Simulation summary

Lu₂Cr₁₂As₇ in Pm; GGA-PBE; largest single-site spin moment (m_max) 2.820 μB
NaBiS₂ in P4/mmm, at a pressure of 4 GPa; SevenNet-l3i5 (machine-learned potential); volume per atom 21.9 A^3/atom
SrEuMg₄Sb₄ in P2/m; GGA-PBEsol; lowest ω_opt(Γ) (< 0 if imaginary) 64.41 1/cm
Bi₂FeAlO₆ in R3, -1% uniaxial strain parallel to [0001]; GGA-PBEsol (remark: not the ground state); volume per atom 11.6 A^3/atom
ordered MoSe₀.₅S₁.₅, nanosheet; GFN1-xTB (tight binding); calculated band gap 1.26 eV
ordered Sn₀.₅Si₀.₅O₂ in P2; GGA-PBEsol; unit-cell edge length a 5.747 Å; unit-cell parameter b 5.249 Å; unit-cell parameter c 8.390 Å; calculated density 4.191 g/cc; average nearest-neighbor distance 1.719 Å; lattice parameter β (conventional cell) 98.06 °
Hf4CN3 in I4/mmm, at 12 GPa; BLYP; calculated band gap 0.00 eV
WPdGe2 in P21; PET-OMat-S (machine-learned potential); polycrystalline shear modulus in the Voigt-Reuss-Hill approximation 59.59 GPa; aggregate Young's modulus Y (VRH) 158.1 GPa
Fe₂CoCu in Cmmm; TPSS; density of states within about 0.2 eV of the Fermi energy 0.742 states/eV per atom; Fermi-surface average of vF 3.262 10⁵ m/s; electron spin polarization in an energy window around EF -42.88 %; largest single-site spin moment (m_max) 2.528 μB
LiV₂O₂F₃ in Cc; PBE+U; largest single-site spin moment (m_max) 1.950 μB
GaAlNSb in R3m; GGA-PBE; E_form 0.04 eV atom⁻¹
ordered Hf₀.₅Ti₀.₅Si in P2₁/m, (001)-plane biaxial strain: -0.8%; CHGNet 0.3.0 (machine-learned potential); total energy per atom referenced to zero strain 0.877 meV/atom; mean in-plane stress σ∥ (positive = tensile) -1.141 GPa
W2Si3Ge in Amm2, +0.8% biaxial strain in the (001) plane; GGA-PBEsol; volume per atom 14.0 A^3/atom
matlockite-type CaFCl, at a pressure of 5 GPa; GGA-PBEsol; volume per atom 15.6 A^3/atom [lab value: CaFCl (P4/nmm) at ambient pressure: volume = 17.23 Å³/atom (diffraction)]
Li2TaNbO6 in R-3, +3% biaxial strain in the (0001) plane; WC; calculated direct band gap 2.794 eV
CuGaSTe in I2₁2₁2₁, under biaxial strain of -2.4% in the (010) plane, other dimensions fixed; GGA-PBE; reciprocal of the direction-averaged inverse hole effective mass 0.152 m₀; mean in-plane stress σ∥ (positive = tensile) -3.364 GPa